[r²SCAN+rVV10] AlN in F-43m: V/N = 10.4 A^3/atom [observed: AlN (P63mc): volume = 10.43 Å³/atom (diffraction)]
[DFT (PBE)] PdSb2 in Pa-3: V/N = 23.6 A^3/atom [observed: volume = 22.45 Å³/atom (diffraction)]
[PET-MAD-S 1.6 (machine-learned potential)] NbWO₄ in Cmmm, no. 65: V/N = 11.4 A^3/atom
[Stillinger-Weber (force field)] ordered ZnS₀.₅Se₀.₅ in P3m1, no. 156: V/N = 21.4 A^3/atom